Computed values

In$_6$N$_2$As$_3$Sb [P3m1, trigonal] by DFT-LDA => density 6.211 g/cm³, mean distance to the nearest neighbour 2.389 Å, lattice constant a 4.017 Å, lattice constant c 20.34 Å
copper(II) tungstate [P$\bar{1}$, triclinic], ε$_{biax}$ = +1.5% in the (010) plane by CHGNet 0.3.0+D3(BJ) (machine-learned potential) => volume 11.5 Å³ per atom [experimental value: unstrained CuWO4 (P-1): volume = 11.10 Å³/atom (diffraction)]
PdPtSbNa [P3m1, trigonal] by DFT (PBEsol) => density of states within about 0.2 eV of the Fermi level 0.538 states/eV per atom, mean Fermi velocity 5.019 10⁵ m/s
Ir$_2$MoZrSi$_2$ [Pmc2$_1$, orthorhombic] by revTPSS => density of states within about 0.4 eV of the Fermi level 0.485 states/eV per atom
indium monotelluride [R3m, rhombohedral] by r2SCAN meta-GGA (remark: doubtful: it includes the strain energy of another functional's geometry) => energy of formation -0.47 eV per atom [experimental value: InTe (I4/mcm): formation enthalpy = -0.369 eV/atom (298.15 K, direct synthesis in a calorimetric bomb)]
Br5 I1 Pb1 Rb2 Sn1 [No. 47] by PET-OMat-S (machine-learned potential) => volume 43.4 Å³ per atom
ordered Mg$_{0.75}$Zn$_{0.25}$O [Pm$\bar{3}$m, cubic], ε$_{biax}$ = +1.6% in the (001) plane by DFT-LDA => energy relative to the unstrained cell 4.561 meV/atom, mean in-plane stress, positive in tension 4.765 GPa
W$_3$Ta$_2$Ge$_5$Si$_5$ [Cm, monoclinic], -1.2% axial strain in the [010] direction by DFT (PBEsol) => volume 14.4 Å³ per atom